Simulation summary

When tetragonal FeSbO4 (I4_1/a, tetragonal) (under 6 GPa pressure) is calculated with PBEsol, the cell volume per atom is 10.2 A^3/atom. We ran rev-vdW-DF2 on TiMn2Se6 (P-3m1) and found that its N(E) within ~0.2 eV of EF is 0.497 states/eV per atom, its spin polarization near the Fermi level is -27.21 % and its maximum site-projected spin moment is 2.810 μB. When orthorhombic MgPbSn2Te4 (Imma, orthorhombic) (Imma-ordered, unlike-pair fraction 46%) is calculated with r²SCAN, the ΔE vs. P2/m order is 0.081 meV/atom. We ran HSE06 on Cr2B (Fddd) (+2.4% biaxial strain in the (001) plane) and found that its cell volume per atom is 9.4 A^3/atom. When unstrained Cr2B (I4/mcm) is measured, the volume is 9.67 Å³/atom (diffraction). When monoclinic C14H10N2 (P2_1/c, monoclinic) (under 0.5 GPa pressure) is calculated with PBEsol+D3, the cell volume per atom is 8.3 A^3/atom. Measurements on C14H10N2 (P21/c) at ambient pressure find a volume of 9.51 Å³/atom (296 K, diffraction). When tetragonal TaNbWMo (P4/nmm, tetragonal) is calculated with LAK, the calculated energy band gap is 0.00 eV. We ran PBEsol on orthorhombic Hf3Pd4Si4 (Immm, orthorhombic) (same cell size and shape as Hf3Ni4Si4) and found that its N(E) within ~0.4 eV of EF is 0.266 states/eV per atom. We ran r2SCAN-L on tetragonal Rb2CoF4 (I4/mmm, tetragonal) and found that its net magnetic moment μ is 0.43 μB/atom. We ran EAM (force field) on rhombohedral Fe3Co2Al3 (R3m, rhombohedral) and found that its K0 is 133 GPa. We ran PET-OMAD-S (machine-learned potential) on rhombohedral Y6WO12 (R-3, rhombohedral) (under 12 GPa pressure) and found that its cell volume per atom is 12.4 A^3/atom. In experiments on Y6WO12 (R-3) at ambient pressure, the volume is 13.48 Å³/atom (diffraction). When orthorhombic C18Br6 (Fdd2, orthorhombic) (under 3 GPa pressure) is calculated with HSE06+D3(BJ), the cell volume per atom is 16.4 A^3/atom. In experiments on C18Br6 (Fdd2) at ambient pressure, the volume is 19.28 Å³/atom (150 K, diffraction). When Ti2CrIr2CuGa2 (Fmm2) is calculated with MACE-MPA-0 (machine-learned potential), the K0 is 188 GPa.